{"compound": "orthorhombic ordered K₀.₇₅Rb₀.₂₅F", "space_group": "Cmmm, No. 65", "method": "r2SCAN+D4", "formation energy per atom [eV per atom]": -2.9}
{"compound": "CrSnS2", "space_group": "R-3m", "method": "DFT (PBEsol)", "remark": "not the ground state", "K_0 [GPa]": 69}
{"compound": "tetragonal Co1 Ru1 Sc2", "space_group": "P4/mmm, No. 123", "method": "AM05", "formation energy per atom [eV per atom]": -0.4}
{"compound": "paramontroseite vanadium dioxide", "system": "+2% (001) biaxial strain, out-of-plane dimension fixed", "expt.": "unstrained VO2 (monoclinic M1, P21/c): band gap 0.6 eV", "method": "HISS", "remark": "doubtful", "calculated band-gap energy [eV]": 2.3}